Ca2PCl (space group R-3m)
functional: r²SCAN
formation energy per atom: -1.93 eV/atom

Ta4GaC3 (space group P6_3/mmc, no. 194)
functional: GGA-PBEsol
formation energy per atom: -0.66 eV/atom

LiGe2N3 (space group Cmc21)
functional: G0W0 from r2SCAN
calculated G0W0 band gap: 4.82 eV
measured: optical gap 3.9 eV (at room temperature, by diffuse reflectance, on a powder)

LaCo2Ge2 (space group I4/mmm)
functional: r²SCAN
elongation of the Wulff shape: 1
degree of flatness of the equilibrium particle shape: 1.45
Wulff-averaged surface energy: 1.25 J/m2
E_f of a 5 nm nanoparticle: -0.357 eV/atom
sphericity of the Wulff shape: 0.91

InAsTe3 (space group Cm), (31-1) surface
functional: r²SCAN
surface energy: 0.15 J/m2

Nb2Cu3Sb4 (space group P6_3/mmc, no. 194)
functional: r²SCAN
formation energy per atom: -0.05 eV/atom

ZrNi2B2 (space group I4/mmm, no. 139)
functional: r²SCAN
net spin moment: 0.00 Bohr magnetons per atom

TaTc (110) surface (space group Pm-3m, no. 221)
functional: r²SCAN
adsorption energy E_ads of H at the r2SCAN level: -0.98 eV
OH adsorption energy (r2SCAN): -1.818 eV
r2SCAN adsorption energy of H relative to that of OH: 0.84 eV

Y3VO6 (space group Cmc2_1, no. 36)
functional: r²SCAN
formation energy per atom: -3.52 eV/atom

Cs2NiO2 (space group I4/mmm, no. 139)
functional: r2SCAN+U
net spin moment: 0.00 Bohr magnetons per atom

ThNi (space group Pnma, no. 62)
functional: r²SCAN
K0: 83 GPa

smithsonite (ZnCO3) (space group R-3c)
functional: r2SCAN+rVV10
modulus of elasticity in shear: 61 GPa
Young's modulus: 160 GPa

Li2NiOF2 (space group P4/nmm)
functional: r2SCAN+rVV10
largest local moment: 1.58 μB
saturation magnetic polarisation Js: 0.00 T
FM stabilisation energy against the most favourable competing order: -124 meV per magnetic atom

HfNbC (010) surface (space group Pmn2_1, no. 31)
functional: r²SCAN
surface energy: 3.07 J/m2

ThRu3C (211) surface (space group Pm-3m, no. 221)
functional: r2SCAN+rVV10
surface energy: 2.69 J/m2

Ni2GaO4 (space group Fd-3m, no. 227)
functional: r²SCAN
mass per unit volume: 6.05 g/cc
decomposition energy (negative if stable): 14 meV per atom
crystal binding energy relative to isolated atoms: 4.81 eV/atom
total DOS at the Fermi energy: 0.45 per eV per atom

Cd8Al8Sb7AsTe8 (2-15) surface (space group P1, no. 1)
functional: r²SCAN
surface energy: 0.42 J/m2

Pd5InAs (space group P4/mmm), (001) surface
functional: r²SCAN
surface energy: 1.50 J/m2

Cu2ZrSe3 (space group C2/m, no. 12)
functional: r2SCAN+rVV10
K0: 57 GPa

fcc Ag (111) surface
functional: r2SCAN+rVV10
work function φ: 4.51 eV
measured: work function 4.6 eV (single crystal, (111) face, UPS secondary electron cutoff)

Ca2AuSi3 (space group Fmmm, no. 69)
functional: r²SCAN
mass per unit volume: 4.71 g/cc
decomposition energy (negative if stable): -75 meV per atom
crystal binding energy relative to isolated atoms: 4.29 eV/atom
total DOS at the Fermi energy: 0.12 per eV per atom

AlB2-type TaB2 (space group P6/mmm), dilute Re solute
functional: r²SCAN
Re solution enthalpy: 1.32 eV
enthalpy of dissolution per Re atom at saturation: 1.78 eV
volume change per Re solute atom: 0.3 Å3

β-TeO2
functional: r2SCAN+D4
energy barrier for interlayer sliding: 12.75 meV/Å²
interlayer sliding barrier (at the harder gap if there are two): 12.75 meV/Å²

ordered In0.25Al0.75Te (space group P6_3mc, no. 186)
functional: HSE
calculated smallest direct gap: 2.00 eV

Nd3FeO6 (space group Cmc2_1, no. 36)
functional: r²SCAN
volume per atom: 15.0 Å^3/atom

Sc6SbS5 (131) surface (space group C2/m, no. 12)
functional: r²SCAN
work function φ: 3.07 eV

zincblende GaBi (210) surface (space group F-43m, no. 216)
functional: RPBE
surface energy: 0.29 J/m2

Sr8Cr7MoO32 (space group P1, no. 1)
functional: r²SCAN
K0: 61 GPa

monoclinic Sr2CdWO6
functional: r2SCAN+rVV10
mass per unit volume: 6.97 g/cc
decomposition energy (negative if stable): -10 meV per atom
crystal binding energy relative to isolated atoms: 5.76 eV/atom

MoSe (space group P6_3/m, no. 176), neutral v_Se
functional: r²SCAN
M_tot(with vacancy) − M_tot(pristine): 0.00 μB

Mg3Ni4Si4 (space group Immm, no. 71), neutral v_Ni
functional: r²SCAN
M_tot(with vacancy) − M_tot(pristine): 0.00 μB

L12 ScAl3, C_i
functional: r²SCAN
binding energy (BE) of one additional C atom: -1.13 eV
volume occupied by a single inserted C atom: 8.0 Å3
change in total magnetic moment of the cell on adding one C atom: 0.00 μB